Calculated properties

vdW-DF-cx gives Bi2GeTe4 (space group #166) an energy of formation of -0.2 eV per atom. In the lab, it shows a formation enthalpy of -114 kJ/mol.
Boltzmann equation in r2SCAN predicts that RbY(TeO3)2 (space group #62) has a share of the lattice thermal conductivity that is tunnelling between modes at 300 K by the Boltzmann equation in r2SCAN of 29.23 %, a ratio of the best direction's lattice thermal conductivity to the worst's at 300 K by the Boltzmann equation in r2SCAN of 2.51, a lattice thermal conductivity in r2SCAN at 300 K in the worst direction of 0.75 W/(m K), a mean width of the phonons, as a share of their frequency, at 300 K by the Boltzmann equation in r2SCAN of 4.31 % and a mean lattice thermal conductivity at 300 K by the Boltzmann equation in r2SCAN of 1.17 W/(m K).
r²SCAN predicts that ZrSnO4 (space group #65) has a calculated Kane energy of the transition across the least direct gap of 0.00 eV.
DFT-LDA gives Mg5Ga2 (space group #72) a volume of 19 Å³ per atom. Measurements on it find a volume of 20.68 Å³/atom (diffraction).
r²SCAN predicts that SrAl2S4 (space group #66) has a volume of 24 Å³ per atom.
r²SCAN gives BaGa2O4 (space group #173) a shear modulus of 36 GPa and a Young's modulus of 94 GPa.
r²SCAN predicts that Co2AlSi (space group #225) has a bulk modulus of 222 GPa.
Boltzmann equation in r2SCAN+rVV10 gives Cd4Se3S (space group #121) (temperature: 300) a mean lattice thermal conductivity at 300 K by the Boltzmann equation in r2SCAN of 5.68 W/(m K), a lattice thermal conductivity in its worst direction at 300 K by the Boltzmann equation in r2SCAN of 5.66 W/(m K), a ratio of the best direction's lattice thermal conductivity to the worst's at 300 K by the Boltzmann equation in r2SCAN of 1.01 and a mean width of the phonons, as a share of their frequency, in r2SCAN with dispersion forces at 300 K of 2.4 %.
r²SCAN predicts that Ag3AsS4 (space group #31) has a density of 4.84 g/cm³, an energy above competing phases of -2 meV/atom and a cohesive energy of 3.06 eV/atom.
HSE06 with spin-orbit coupling predicts that MgHg3Se4 (space group #121) has an excess of the least direct gap over the band gap by HSE06 with spin-orbit coupling of 0.00 eV and a narrowing of HSE06's band gap by spin-orbit coupling of 0.12 eV.
r2SCAN with the gap of HSE06, with independent particles predicts that Ra3WO6 (space group Fm-3m) has a highest principal refractive index at 450 nm of 2.14.
HSE predicts that LN-type ZnSnO3 has a calculated band gap of 3.2 eV. Experiment gives it a band gap of 3.4 eV.
r²SCAN gives CoAl6 (space group #63) an energy of formation of -0.2 eV per atom.
an optimally tuned hybrid with spin-orbit coupling predicts that Lu2WO6 (space group #13) has a calculated band gap of 5.3 eV.
DD-r2SCANH with spin-orbit coupling gives CuBTeSe (space group Cc) a calculated band gap of 1.9 eV.
r²SCAN gives Fe8Co2Si(110) (space group #12) a work function of 4.2 eV.
r²SCAN predicts that ScO2 (space group C2/m) has a density of 4.04 g/cm³, an energy above competing phases of 78 meV/atom and a cohesive energy of 6.36 eV/atom.
r²SCAN gives Zr3Co8Ga(10-11) (space group #160) a surface energy of 2.2 J/m².
HSEsol gives Ca2Ti3O8 (space group #12) a calculated band gap of 4.5 eV.
r2SCAN+rVV10 gives Nd2RuAl3 (space group #194) a width of the hyperbolic range of photon energy of 0.00 eV, a chroma C* of 4, a lightness L* of 78, a redness a* of -1, a yellowness b* of 3 and a least plasma energy over polarisations of 2.61 eV.
HSE predicts that Ag4O3 (space group #141) has a calculated least direct gap of 1.40 eV.
r²SCAN gives Nb2GaC MAX phase (space group P63/mmc) a shear modulus of 111.9 GPa and a Young's modulus of 280 GPa.
r2SCAN+U, with HSE06's ε∞ predicts that inverse spinel NiFe2O4 (space group #74) has a highest vibration at Γ, with the longitudinal shift of 707 cm⁻¹ and a static birefringence of 0.42.
r2SCAN+U+rVV10 predicts that Co4Ta2O9 (space group #165) has a calculated band gap of 2.9 eV.